Simulation summary

Ga2AlN3 (P3m1) (at 5 GPa) was studied in QSGW, where its calculated band-gap energy equals 4.73 eV. Experimentally, Ga2AlN3 (alloy, P63mc) has a band gap of 4.09 eV (film, photoluminescence peak).
Within GLLB-SC, Ga2AlP3 (P6_3mc, no. 186) is found to have a calculated band-gap energy of 2.37 eV.
Ba2YTaO6 (I4/m, no. 87) was studied in HSE06, where its calculated band-gap energy equals 5.11 eV. Measurements on Ba2YTaO6 (Fm-3m) find a band gap of 4.6 eV (powder, diffuse reflectance).
ScFePt2 (C2/m, no. 12) was studied in HSE06, where its calculated band-gap energy equals 0.00 eV.
Within HSE06, HfPtNiCu (F-43m) is found to have a calculated band-gap energy of 0.00 eV.
Within HSE06, Hg2Zn3S3Se2 (R3m, no. 160) is found to have a calculated band-gap energy of 0.90 eV.
ScInTe2 (P6_3/mmc, no. 194) was studied in r2SCAN, where its calculated band-gap energy equals 0.00 eV.
Within DD-RSH-CAM, KHgBiF6 (P-6, no. 174) is found to have a calculated band-gap energy of 6.99 eV.